Computed values

compound & symmetry & case & method & remark & mean atomic volume [Å³/atom] & observed \\
\hline
Ba$_{2}$GaSbO$_{6}$ & P4/mmm & - & SevenNet-l3i5 (machine-learned potential) & - & 13.9 & - \\
TlAl$_{2}$CSb & P4mm & - & LDA & - & 21.1 & - \\
NiO & R$\bar{3}$m & ε$_{biax}$ = +1.5% in the (0001) plane & rigid-ion Morse (force field) & - & 9.4 & unstrained NiO (Fm-3m): volume = 9.12 Å³/atom (diffraction) \\
LaSb$_{2}$ & Cmce & - & PBEsol & - & 29.5 & - \\
Li$_{3}$Ga & Fm$\bar{3}$m & uniaxial strain ∥ [111]: -0.5% & PBE & - & 16.2 & - \\
Cs$_{2}$CdS$_{2}$O$_{6}$ & R$\bar{3}$m & at 6 GPa & PBE & - & 16.6 & - \\
Zn$_{4}$S$_{3}$Te & P3m1 & - & r2SCAN & - & 21.7 & - \\
CdZn$_{2}$O$_{3}$ & P3m1 & - & PBEsol & - & 13.2 & - \\
SrSc2HfO6 & R32 & - & PBEsol & - & 12.5 & - \\
HfZrMo$_{4}$ & F$\bar{4}$3m & at 10 GPa & r2SCAN+D3(BJ)-ATM+SOC & - & 17.2 & - \\
ScTaInC & P$\bar{6}$m2 & - & PET-OMat-S (machine-learned potential) & - & 16.9 & - \\
Fe & Fm$\bar{3}$m & - & PBE & doubtful & 10.2 & Fe (Im-3m): volume = 11.77 Å³/atom (300 K, diffraction) \\
Ti$_{3}$Co$_{2}$NiSi$_{3}$ & Amm2 & ε$_{biax}$ = +1.5% in the (001) plane & PBE & - & 13.3 & - \\
Cr$_{2}$Ga & I4/mmm & - & PBEsol & - & 12.1 & - \\
Mo$_{3}$Al$_{8}$ & C2/m & uniaxial strain ∥ [010]: -2% & SevenNet-0 (machine-learned potential) & doubtful: it relaxed to a cell whose proportions differ from the given one's by over 8% & 15.2 & - \\
TaNbC2 & P-6m2 & - & PBEsol & - & 12.9 & - \\
CuSbF$_{4}$ & Cmmm & at 2 GPa & PBEsol & - & 14.3 & - \\
Ir5Sn7 & I4mm & - & MACE-MPA-0 (machine-learned potential) & - & 20.3 & - \\
Co$_{2}$GeO$_{4}$ & Fd$\bar{3}$m & - & SevenNet-l3i5 (machine-learned potential) & - & 10.6 & - \\
TiV2 & Fd-3m & - & MEAM (force field) & - & 15.0 & - \\
CuGaSeTe & I212121 & - & PBEsol+D3 & - & 24.1 & - \\
W$_{2}$MoSi$_{6}$ & C2/m & - & PET-OMat-S (machine-learned potential) & - & 13.6 & - \\
CsAg$_{3}$O$_{2}$ & P$\bar{3}$m1 & ε$_{biax}$ = +0.8% in the (0001) plane & PBE & - & 27.9 & - \\
rock-salt LiCl & Fm$\bar{3}$m & - & vdW-DF-C09 & - & 16.6 & volume = 17.00 Å³/atom (diffraction) \\